Calculated properties

crystal & symmetry & system & theory & IP [eV] & experiment \\
\hline
alpha-divanadium pentoxide & - & (010) facet, 17.5 Å thin film & PW91 & 6.42 & - \\
YInTeSe & R3m, No. 160 & (112̄0) facet, 4.2 Å thin film & LDA & 5.13 & - \\
CsCl-type muriate of potash & - & (110) facet, 13.2 Å thin film & PBEsol & 5.56 & KCl (Fm-3m): ionisation energy = 8.6 eV (slow-electron absorption) \\
anatase titanium(IV) oxide & I4₁/amd, No. 141 & (110) facet, 4.0 Å thin film & WC & 6.02 & TiO2 (anatase, I41/amd): ionisation energy = 7.3 eV (valence band maximum relative to vacuum) \\
4H-stannic sulfide & P6₃mc, No. 186 & 2D slab, 2L & HSE06@PBE & 7.27 & SnS2 (P-3m1): ionisation energy = 6.54 eV \\
rock-salt NaCl & Fm-3m & (110) surface, 4.0 Å film & revPBE & 6.41 & NaCl (Fm-3m): ionisation energy = 9 eV \\
MgCd₂PAs & P3m1, No. 156 & (112̄0) facet, 4.2 Å thin film & revPBE & 4.78 & - \\
β-NaFeO2-type zinc germanium dinitride & - & (100) facet, 5.4 Å thin film & PBEsol & 5.77 & - \\